Calculated properties

PdTa2O6 in P4_2/mnm, tetragonal was studied in PBEsol+DMFT, where its computed band gap equals 1.9 eV.
Within HISS, Ta2W3Mo4 in P-3m1, trigonal is found to have a computed band gap of 0.0 eV.
Within optB88-vdW, CdI2-type titanium(IV) telluride (-1% (11-20) biaxial strain) is found to have a volume of 28 Å³ per atom. Experimentally, unstrained TiTe2 (P-3m1) has a volume of 26.76 Å³/atom (diffraction).
C10H7F2N3O in P-1 (at 2 GPa) was studied in r2SCAN+rVV10, where its computed smallest direct gap equals 3.182 eV.
Sn2CdS3 in I4/mmm (I4mm order) was studied in rVV10 (remark: doubtful: it includes the strain energy of another functional's geometry), where its energy relative to the I4/mmm order equals 0.072 meV/atom.
VCrPt6 in P4/mmm was studied in MACE-MPA-0 (machine-learned potential), where its elastic constant C44 equals 131.8 GPa, its Poisson's ratio (Hill average) equals 0.311, its longitudinal speed of sound in a polycrystal equals 4.781 km/s, its transverse speed of sound in a polycrystal equals 2.504 km/s and its elastic Debye temperature equals 337.3 K.
In4NP2As in Pm, monoclinic (-3% (100) biaxial strain) was studied in PET-OMat-S (machine-learned potential), where its energy relative to the unstrained cell equals 19.04 meV/atom and its mean in-plane stress, positive in tension equals -4.352 GPa.
Within evGW0@PBEsol, ZrMoWO8 in Cm (+1.5% uniaxial strain along [010], other dimensions held) is found to have a computed smallest direct gap of 4.971 eV.
Co2MnGa in P4/mmm, tetragonal (input structure: variant 1 in space group P4/mmm) was studied in SCAN, where its density of states within about 0.2 eV of the Fermi level equals 0.735 states/eV per atom, its mean Fermi velocity equals 2.972 10⁵ m/s, its spin polarisation near the Fermi level equals 21.84 % and its largest spin moment on one atom equals 3.114 μB. When Co2MnGa (L21, Fm-3m) is measured, the ordered moment is 3 μB (for Mn).
Within PBEsol+D3(BJ), C4Cl4S3 in P-1, triclinic is found to have a volume of 19 Å³ per atom. In the lab, it shows a volume of 21.18 Å³/atom (180 K, diffraction).
Cd3Mg3S2Se4 in P3m1, trigonal (-2% [11-20] uniaxial strain) was studied in DFT-PBEsol, where its volume equals 26 Å³ per atom.
BaTeP2O8 in C2/m, monoclinic was studied in MS0, where its energy of formation equals -2.3 eV per atom.
Within DFT-HSE06, WAs2 (tungsten diarsenide) in C2/m, monoclinic (remark: doubtful: it includes the strain energy of another functional's geometry) is found to have an energy of formation of -0.1 eV per atom.
Pb2Hg2STe3 in P3m1, trigonal was studied in DFT-r2SCAN (remark: doubtful: the gap is so narrow that the bands may be crossed or inverted), where its computed band gap equals 0.1 eV.
Within DFT-HSE06, orthorhombic inverse perovskite Ca3SiO in Pnma, orthorhombic is found to have an energy of formation of -1.5 eV per atom.
Rh6CoNiAl8 in I4/mmm (+3% biaxial strain in the (001) plane) was studied in r2SCAN+rVV10, where its volume equals 13 Å³ per atom.
MgHg2Zn2Te5 in C2, monoclinic was studied in DFT-PBEsol (remark: doubtful: it relaxed to a cell whose proportions differ from the given one's by over 8%), where its volume equals 32 Å³ per atom.
MgAl2Se4 in R-3m was studied in evGW@r2SCAN, where its computed smallest direct gap equals 3.126 eV.
CuCo2CrO4 in C2/m (+2.4% biaxial strain in the (001) plane, other dimensions held) was studied in DFT-PBEsol, where its net moment equals 0.5 μB per atom.
Within SCAN, Al4B3P3As4 in R3m, rhombohedral (+0.75% [0001] uniaxial strain) is found to have a hole mass (harmonic mean over directions) of 0.297 m_e.
Within B1WC, Sr3Ca3HfO8 in C2/m, monoclinic is found to have a computed smallest direct gap of 5.337 eV.
Within PET-OMat-S (machine-learned potential), Ni6AlTe2 in I4mm, tetragonal ([001] axis strained by +3%, remaining dimensions unchanged) is found to have an energy relative to the unstrained cell of 5.877 meV/atom and a uniaxial stress, positive in tension of 4.196 GPa.
Within DFT-PBEsol, Pb2SiGe2 in Cm, monoclinic is found to have a volume of 28 Å³ per atom.
Within rev-vdW-DF2, Ge2ZnO3 in P2_1/m, monoclinic is found to have a mean electron mass of 1.58 electron masses.